[DFT (PBE)] KN2O8Sb (space group R-3), (0001) biaxial strain, ε = +1.5%: volume per atom = 12.5 Å³ per atom
[non-SCC DFTB (tight binding)] beta-quartz silicon dioxide, at 4 gigapascals: volume per atom = 12.7 Å³ per atom [expt.: SiO2 (P6222) at ambient pressure: volume = 13.23 Å³/atom (diffraction)]
[DFT (PBE)] NiCr2Se4 (space group Fd-3m), -0.75% uniaxial strain along [001] (remark: doubtful): volume per atom = 19.5 Å³ per atom
[DFT (PBEsol)] Fe2O3 (iron(III) oxide) (space group R-3c), (0001) biaxial strain, ε = +3%: volume per atom = 8.7 Å³ per atom [expt.: unstrained Fe2O3 (C2/c): volume = 10.07 Å³/atom (293 K, diffraction)]
[DFT (PBEsol)] Ge3S2Se (space group P-3m1): volume per atom = 19.8 Å³ per atom
[DFT (PBEsol)] intermetallic NaMg4Sc (space group F-43m), ε_[111] = -2.4%, uniaxial: volume per atom = 24.3 Å³ per atom
[PET-OMat-S (machine-learned potential)] intermetallic Ti2TaCu3 (space group P3m1): volume per atom = 14.9 Å³ per atom
[rigid-ion Morse (force field)] magnesium zinc oxide MgZn2O3 (space group Cmc21): volume per atom = 11.8 Å³ per atom
[DFT (PBEsol)] ordered In0.125Ga0.375Al0.5N (space group Pm): volume per atom = 11.4 Å³ per atom
[DFT (PBE)] calcite-type aluminum orthoborate: volume per atom = 8.2 Å³ per atom [expt.: volume = 7.91 Å³/atom (diffraction)]
[DFT (PBEsol)] InGaPAs (space group R3m): volume per atom = 24.0 Å³ per atom
[PET-OMat-S+D3(BJ) (machine-learned potential)] ZrTi2O6 (space group C222), at 1.5 GPa: volume per atom = 21.2 Å³ per atom